When BaFe2P2 (space group I4/mmm) is calculated with DFT-r2SCAN, the near-Fermi-level density of states (DOS, window half-width ≈ 0.2 eV) is 0.486 states/eV per atom.
We ran DFT-r2SCAN on Pb2ZrHfO6 (space group Pmm2) (+2% biaxial strain in the (001) plane, other dimensions held) and found that its CBM effective mass is 0.34 m_e.
We ran DFT-PBEsol on HfTi5N6 (space group C2/m) (-0.8% uniaxial strain along [100]) and found that its atomic volume is 9.7 Å^3/atom.
We ran optB88-vdW on Zn2SeTe (space group R3m) and found that its calculated smallest direct gap is 0.349 eV. In the lab, ZnSe0.5Te0.5 (alloy, F-43m) shows a band gap of 2.12 eV.
When Pb3SSe2 (space group P-3m1) is calculated with LAK (remark: doubtful: it includes the strain energy of another functional's geometry), the heat of formation is -0.69 eV per atom.
We ran revTPSS on PdAu2Sn (space group P3m1) (at 8 GPa) and found that its near-Fermi-level density of states (DOS, window half-width ≈ 0.2 eV) is 0.311 states/eV per atom.
We ran DFT-PBE on Zn5S2Se3 (space group I-4m2) (+0.5% (100) biaxial strain) and found that its CBM effective mass is 0.12 m_e.
We ran HSEsol on TaNbSb2 (space group P1) (56% unlike-species pairs, P1 ordering) (remark: doubtful: it includes the strain energy of another functional's geometry) and found that its ΔE vs. Imm2 order is 1.528 meV per atom.
When Sn (space group P6/mmm) is calculated with PET-OMAD-S (machine-learned potential), the single-crystal elastic constant C44 is 17.76 GPa, the Hill-averaged Poisson ratio is 0.284, the polycrystalline longitudinal elastic wave velocity vl is 3.536 km s⁻¹, the speed of sound (shear waves, polycrystal) is 1.943 km s⁻¹ and the ΘD (elastic) is 215.6 K. Measurements on Sn (I41/amd) find a Poisson's ratio of 0.33 (293 K, annealed), a longitudinal speed of sound of 3300 m/s (293 K) and a transverse speed of sound of 1594 m/s, or 1.594 km/s (293 K). Measurements on Sn (metallic, I41/amd) find a Debye temperature of 200 K.
We ran DFT-r2SCAN on FePt2Ni (space group P4/mmm) (+3% (110) biaxial strain) and found that its near-Fermi-level density of states (DOS, window half-width ≈ 0.2 eV) is 0.584 states/eV per atom, its Fermi-surface average of vF is 4.276 10⁵ m/s, its DOS spin polarization near EF is -47.45 % and its maximum site-projected spin moment is 3.489 μ_B.
We ran EAM (force field) on PdCo3 (space group Pmmm) and found that its lowest zone-center optical phonon frequency (negative if imaginary) is 113.4 cm-1.
When cubic PbHfO3 is calculated with revTPSS, the shear modulus (VRH average) is 92.19 GPa, the modulus of elasticity (Hill average) is 235.9 GPa, the single-crystal elastic constant C11 is 354.2 GPa, the single-crystal elastic constant C12 is 90.68 GPa and the single-crystal elastic constant C44 is 72.34 GPa.
When C14 ScFe2 is calculated with PET-OMat-S (machine-learned potential), the atomic volume is 14.1 Å^3/atom. Experimentally, ScFe2 (Fd-3m) has a volume of 14.53 Å³/atom (diffraction).
We ran DFT-PBEsol on Mn2ZrTiO6 (space group R3) (+1.2% (0001) biaxial strain) (remark: not the ground state) and found that its strain perpendicular to the (0001) plane is -1.167 %.
When Ge2SbScS5 (space group P3m1) is calculated with PBE0, the calculated band gap is 1.67 eV.
We ran GLLB-SC on GeSi5 (space group Imm2) (strained +2.4% in shear between [100] and [001]) and found that its harmonic mean of the directional hole effective masses is 0.226 m_e.
When CdZnSSe (space group P3m1) (+1% biaxial strain in the (0001) plane) is calculated with DFT-PBE, the atomic volume is 25.0 Å^3/atom.
We ran DFT-r2SCAN on PbSn9 (space group C2) (at 4 GPa) and found that its total DOS at the Fermi energy is 0.361 states/eV per atom.
We ran DFT-PBEsol on monoclinic NaOH (space group P21/m) (+3% strain along [010], no Poisson relaxation) and found that its average nearest-neighbor distance is 1.424 angstrom, its shortest Na–neighbor distance in the first coordination shell is 2.306 angstrom and its first-shell Na bond distance (max.) is 2.791 angstrom.
We ran DFT-PBE on Ag (+3.6% uniaxial strain parallel to [110]) (remark: doubtful: the differences between the cells may be largely numerical noise or rounding) and found that its near-Fermi-level density of states (DOS, window half-width ≈ 0.2 eV) is 0.280 states/eV per atom and its Fermi-surface average of vF is 13.86 10⁵ m/s.
When fergusonite YNbO4 is calculated with MACE-MPA-0+D3(BJ) (machine-learned potential), the atomic volume is 12.6 Å^3/atom. In the lab, YNbO4 (C2/c) shows a volume of 12.22 Å³/atom (diffraction).
We ran DFT-PBEsol on CaCrCl5 (space group C2/c) (FM state) and found that its lattice parameter along the a axis is 10.58 angstrom, its lattice constant b is 7.595 angstrom, its length of lattice vector c is 9.043 angstrom, its theoretical density is 2.675 g/cm3, its average nearest-neighbor distance is 2.367 angstrom and its lattice parameter β (conventional cell) is 113.0 deg.
We ran SevenNet-0 (machine-learned potential) on MgMnO2 (space group P3m1) and found that its bulk modulus B0 is 92 GPa.
When LaBiAl2O6 (space group R32) is calculated with DFT-r2SCAN (remark: doubtful: it includes the strain energy of another functional's geometry), the heat of formation is -2.98 eV per atom.
When NbWC (space group P3m1) (-0.5% uniaxial strain parallel to [11-20]) is calculated with vdW-DF-C09, the atomic volume is 13.1 Å^3/atom.
When BaSrHf2O6 (space group Fm-3m) is calculated with rev-vdW-DF2 (remark: doubtful: it includes the strain energy of another functional's geometry), the energy measured from that of the P4/mmm ordering with an unlike-pair fraction of 33% is 3.963 meV per atom.
When Ag2TaNbS6 (space group Pmc21) is calculated with DFT-HSE06, the calculated smallest direct gap is 1.239 eV.
When ZrSiC2 (space group P63mc) is calculated with WC, the CBM effective mass is 0.45 m_e.
When gamma-Si3N4 (space group Fd-3m) is calculated with r²SCAN+D4 (remark: without LO-TO splitting), the top zone-centre optical mode is 990 cm-1. Experimentally, Si3N4 (P63/m) has a highest zone-centre phonon of 1047 cm⁻¹ (Raman).
We ran DFT-PBEsol on Li2TaNbO6 (space group R3) (+3% uniaxial strain parallel to [1-100]) and found that its atomic volume is 10.7 Å^3/atom.
When Mo4SSe7 (space group Pm) (-0.75% (001) biaxial strain) is calculated with GFN1-xTB (tight binding) (remark: doubtful: it relaxed to a cell whose proportions differ from the given one's by over 8%), the CBM effective mass is 1.06 m_e.
When BiSbAs2O10 (space group P-1) (-1% biaxial strain in the (100) plane) is calculated with HSE06@PBE, the calculated band gap is 2.54 eV.